hybrid DFT (HSE06) gives MgMnPt<sub>2</sub> (Pmmm) a bulk modulus of 147 GPa. SevenNet-0+D3(BJ) (machine-learned potential) gives MnTe (Cmc2<sub>1</sub>) (under biaxial strain of -2.4% in the (100) plane) a volume of 31 Å³ per atom. When unstrained MnTe (P63/mmc) is measured, the volume is 26.62 Å³/atom (diffraction).